Simulation summary

| formula | symmetry | system | functional | remark | result | experimental value |
|---|---|---|---|---|---|---|
| CdTiSO6 | P312 | - | GW (G0W0 from r2SCAN) | - | calculated band gap 3.79 eV | - |
| Be2CdZn2S5 | R3m | +2% biaxial strain in the (11-20) plane | MACE-MPA-0 (machine-learned potential) | - | E(ε) − E(0) 6.644 meV atom⁻¹; average in-plane stress (σxx + σyy)/2 (tensile > 0) 2.751 GPa | - |
| Nb3N | P-6m2 | - | WC | - | calculated band gap 0.00 eV | - |
| AlNi2Si | Fm-3m | constrained to the Ru2AlSi lattice | DFT-r2SCAN | - | electronic DOS in a window of about ±0.2 eV centered on the Fermi energy 0.323 states/eV per atom; average band velocity magnitude at EF 7.687 10⁵ m/s; largest single-site spin moment (m_max) 0.000 Bohr magnetons | - |
| CuBiO2 | P63/mmc | - | PET-OMat-S+D3(BJ) (machine-learned potential) | - | K0 107 GPa | - |
| PtRu2 | C2/c | - | DFT-r2SCAN | - | intrinsic resistivity at 300 K 24.7 uOhm cm | - |
| AlGa4As3N2 | C2 | under 12 GPa | DFT-PBEsol | - | lowest Γ-point phonon frequency excluding acoustic modes (imaginary reported as negative) 97.16 1/cm | - |
| Pb3SrO4 | Pm | - | mBJ | - | reciprocal of the direction-averaged inverse hole effective mass 1.061 mₑ | - |
| SnAl2Se | I-42d | constrained to the Al2SnTe lattice | DFT-r2SCAN | - | lowest Γ-point phonon frequency excluding acoustic modes (imaginary reported as negative) 78.95 1/cm | - |
| ordered Al0.25In0.75Sb | P-43m | - | DFT-HSE06 | doubtful: it includes the strain energy of another functional's geometry | ΔH_mix relative to InSb (F-43m) and AlSb (F-43m) 5.142 meV atom⁻¹ | - |
| InPdTi4C2 | P-6m2 | constrained to the Ti4CuInC2 lattice | DFT-r2SCAN | - | intrinsic resistivity at 300 K 59.8 uOhm cm | - |
| Ni8Sn | I4/mmm | +3% biaxial strain in the (001) plane, other dimensions held | SevenNet-l3i5 (machine-learned potential) | without LO-TO splitting | top zone-centre optical mode 224 1/cm | - |
| InZnY2 | P4/mmm | uniaxial strain ε = -2.4% along [001] | DFT-HSE06 | - | cell volume per atom 24.4 Å^3/atom | - |
| L12 FeNi3 | Pm-3m | uniaxial strain ε = -2% along [110] | PBEsol+SOC | - | electronic DOS in a window of about ±0.2 eV centered on the Fermi energy 0.788 states/eV per atom; largest single-site spin moment (m_max) 2.843 Bohr magnetons; maximum absolute local orbital moment 0.056 Bohr magnetons | unstrained FeNi3 (Cu3Au type, Pm-3m): ordered moment 2.97 μB (for Fe, ordered, neutron diffraction) |
| D022-Ga3Ti | - | - | DFT-PBEsol | - | K0 113 GPa | - |
| V2ZrS4Se2 | P-3m1 | - | r2SCAN+rVV10 | - | heat of formation -1.23 eV per atom | - |
| ZrS3 (zirconium trisulfide) | P21/m | - | rev-vdW-DF2 | - | lowest Γ-point phonon frequency excluding acoustic modes (imaginary reported as negative) 77.51 1/cm | - |
| Ga3Al2N4P | Cm | -2% biaxial strain in the (010) plane | HISS | - | calculated band gap 2.26 eV | - |
| ZnCa2O3 | P-3m1 | - | DFT-PBEsol | - | K0 133 GPa | - |
| BiAgCu | P63mc | - | DFT-PBEsol | - | cell volume per atom 20.5 Å^3/atom | - |
| solid hydrogen peroxide (HO) | P41212 | at 6 GPa | vdW-DF-cx | - | cell volume per atom 6.2 Å^3/atom | HO (P41212) at ambient pressure: volume 8.24 Å³/atom (diffraction) |
| rhombohedral perovskite CuLaO3 | - | +2.4% uniaxial deformation along [11-20], cell otherwise fixed | WC | - | electronic DOS in a window of about ±0.2 eV centered on the Fermi energy 0.287 states/eV per atom; E(ε) − E(0) 4.452 meV atom⁻¹; tension-positive uniaxial stress 5.508 GPa | - |
| Sc4ZnC2S | P-6m2 | - | DFT-r2SCAN | - | cell volume per atom 16.5 Å^3/atom | - |
| CuZn2 | P4/nmm | ε_biax = -3.6% in the (001) plane | DFT-PBEsol | without LO-TO splitting | top zone-centre optical mode 228 1/cm | - |
| MoZr2HfN4 | Pmmm | - | SevenNet-l3i5 (machine-learned potential) | - | cell volume per atom 11.8 Å^3/atom | - |
| ordered In0.25Ga0.75Sb | R3m | - | DFT-HSE06 | - | calculated band gap 0.36 eV | In0.25Ga0.75Sb (alloy, F-43m): band gap 0.5 eV (polycrystal, 300 K, electrical and optical) |
| ZrTeS4 | C2/m | - | PET-OMAD-S+D3(BJ) (machine-learned potential) | - | heat of formation -0.88 eV per atom | - |
| Cs2GeCl4Br2 | I4/mmm | - | DFT (LDA) | doubtful | reciprocal of the direction-averaged inverse hole effective mass 1.104 mₑ | - |
| Ga2Nb6C | P4/mmm | - | DFT-r2SCAN | - | theoretical density 8.085 g cm⁻³; average nearest-neighbour interatomic distance 2.442 Å; lattice parameter a 4.402 Å; unit cell dimension c 7.514 Å; average distance from the Nb site to its first coordination shell 2.766 Å | - |
| CdLa3 | Pm-3m | - | AM05 | - | heat of formation -0.13 eV per atom | - |
| Ca3Hf2ZrSb6 | Cm | - | DFT-PBEsol | - | heat of formation -0.73 eV per atom | - |
| Mg3Zn5O8 | P3m1 | - | DFT-HSE06 | - | calculated lowest direct band-gap energy E_dir 3.088 eV | - |